Calculated properties

MACE-MPA-0 (machine-learned potential) gives NaAcPb2Se4 in I4/mmm a bulk modulus K of 41 GPa. r2SCAN+D3(BJ) gives cubic BaIBr in F-43m, #216 a mass density of 4.473 g/cm^3, an average nearest-neighbor distance ⟨dNN⟩ of 3.462 angstrom, an average distance from I to its 4 nearest neighbors of 3.462 angstrom and an average distance from Br to its 4 nearest neighbors of 3.462 angstrom. Experimentally, BaIBr (Pnma) has a density of 5.2 g/cm³ (single crystal, Eu-doped). DFT (PBEsol) gives Au2TeS in Cmc21 (remark: doubtful) a V/N of 23 Å3/atom. DFT (PBEsol) gives CdHg4SSeTe3 in Cm a VRH shear modulus G of 14.51 GPa, an E_Hill of 39.37 GPa, an ω_max(Γ) of the simulation cell of 233.1 cm-1, an alloy formation enthalpy from the Cm parent compounds Cd5SSeTe3 and Hg5SSeTe3 of -9.915 meV atom⁻¹, a Poisson's ratio (Hill) of 0.357 and a polycrystalline longitudinal sound velocity of 2.947 km/s. mBEEF predicts that CdO in Pnma (on the lattice of HgO) has a calculated Eg of 0.3 eV. Experimentally, CdO (Fm-3m) has an optical gap of 2.3 eV (undoped). HSE06+D3 gives C2HgN2S2 in C2/m (at 1 GPa) (remark: without LO-TO splitting) a maximum zone-center phonon frequency (no LO-TO splitting) of 2233 cm-1. In experiments on C2HgN2S2 (C2/m) at ambient pressure, the highest zone-centre phonon is 2112 cm⁻¹ (Raman spectroscopy). DFT (r2SCAN) predicts that orthorhombic FeIrSi8 in Cmmm, #65 has a bulk modulus K of 150 GPa. hybrid DFT (HSE06) predicts that coesite (SiO2) (+1% equibiaxial strain in (010), other strain components zero) has a calculated Eg of 7.5 eV. As measured, unstrained SiO2 (quartz, P3121) has a band gap of 9.0 eV (approximate). DFT (PBEsol) gives tetragonal Hf2Au2CuZnAl2 in P-4m2, #115 a DOS within ~0.2 eV of EF of 0.344 states/eV per atom, a VRH shear modulus G of 31.20 GPa, an E_Hill of 87.32 GPa, an elastic stiffness constant C11 of 192.0 GPa, an elastic stiffness constant C12 of 109.9 GPa and an elastic stiffness constant C13 of 130.8 GPa. DFT-LDA predicts that cubic Nb3Rh in Fm-3m, #225 has a ΔHf of -0.2 eV/atom. MACE-MPA-0+D3(BJ) (machine-learned potential) gives monoclinic Mg2PbSeS2 in C2/m, #12 a VRH shear modulus G of 36.71 GPa, an E_Hill of 92.81 GPa, an ω_max(Γ) of the simulation cell of 335.3 cm-1, an alloy formation enthalpy from the P-3m1 parent compounds Mg2PbS3 and Mg2PbSe3 of 4.924 meV atom⁻¹, a Poisson's ratio (Hill) of 0.264 and a polycrystalline longitudinal sound velocity of 4.658 km/s. PBEsol+D3 predicts that cubic Mg3Te2Cl2 in I213, #199 has a lowest ω_opt(Γ) (< 0 if imaginary) of 54.21 cm-1. WC gives hexagonal Ti2ZnN in P63/mmc, #194 a DOS within ~0.2 eV of EF of 0.551 states/eV per atom. DFT (r2SCAN) gives tetragonal ScGe2TaO8 in I-4m2, #119 an electron effective mass of 1.48 m_0. DFT (PBEsol) predicts that tetragonal NbIr4 in I4/m, #87 (remark: without LO-TO splitting) has a maximum zone-center phonon frequency (no LO-TO splitting) of 199 cm-1. DFT (PBEsol) gives triclinic Cd4Hg2S4TeSe in P1, #1 (+1.5% (001) biaxial strain) a lowest ω_opt(Γ) (< 0 if imaginary) of 29.15 cm-1. hybrid DFT (HSE06) predicts that Sr3OSe2 in P-3m1 (on the lattice of Sr3OS2) has a calculated Eg of 2.8 eV. MS-B86bl predicts that hexagonal La2CuAgGe2 in P-6m2, #187 (remark: doubtful: it includes the strain energy of another functional's geometry) has a ΔHf of -0.7 eV/atom. DFT (r2SCAN) gives trigonal Ta2WSiC4 in P3m1, #156 (+1.6% (0001) biaxial strain) a lattice strain perpendicular to the (0001) planes of -1.385 %. DFT (PBEsol) gives monoclinic Zn4Hg2Se2TeS3 in C2, #5 a calculated Eg of 0.4 eV. DFT-LDA gives monoclinic NbNiPt in C2/c, #15 (+3% (001) biaxial strain) a DOS within ~0.2 eV of EF of 0.725 states/eV per atom. SevenNet-l3i5 (machine-learned potential) gives tetragonal K5InO2S in P4/mmm, #123 a VRH shear modulus G of 14.76 GPa, an E_Hill of 37.73 GPa, an elastic stiffness constant C11 of 47.16 GPa, an elastic stiffness constant C12 of 9.47 GPa, an elastic stiffness constant C13 of 18.49 GPa and an elastic stiffness constant C33 of 80.41 GPa. PET-OMAD-S (machine-learned potential) gives InGaAl2P4 in Amm2 a V/N of 22 Å3/atom. OFR2 predicts that GaAl3Sb4 in R3m has a V/N of 29 Å3/atom. Stillinger-Weber (force field) predicts that rhombohedral Cd2Zn3SSe4 in R3m, #160 (-3% (11-20) biaxial strain) has a lowest ω_opt(Γ) (< 0 if imaginary) of 43.93 cm-1. r2SCAN+D3(BJ) predicts that ZrGeO4 in I41/amd has a ΔHf of -2.8 eV/atom. DFT (r2SCAN) predicts that monoclinic CdHg2ZnTe4 in Pm, #6 has an average distance from Cd to its 4 nearest neighbors of 2.817 angstrom and an average distance from Hg to its 4 nearest neighbors of 2.844 angstrom. hybrid DFT (HSE06) predicts that orthorhombic AlRh in Cmmm, #65 has a calculated Eg of 0.0 eV. PET-OMat-S (machine-learned potential) gives hexagonal MoPtS2Se2 in P-6m2, #187 (remark: doubtful: it includes the strain energy of another functional's geometry) a ΔHf of -0.2 eV/atom. mBJ gives 2H-Si0.5Ge0.5 a calculated Eg of 1.1 eV. Measurements on Si0.5Ge0.5 (alloy, amorphous) find an optical gap of 1.43 eV (film, hydrogenated a-Si,Ge:H, about 50 at.% Ge, magnetron sputtered, Tauc plot). DFT (r2SCAN) predicts that orthorhombic Sb3GaN2As2 in Amm2, #38 has a lowest ω_opt(Γ) (< 0 if imaginary) of -155.3 cm-1. DFT (r2SCAN) predicts that rhombohedral Na2SnTeO6 in R3, #146 (uniaxial strain ∥ [0001]: +2%) (remark: without LO-TO splitting) has a maximum zone-center phonon frequency (no LO-TO splitting) of 674 cm-1.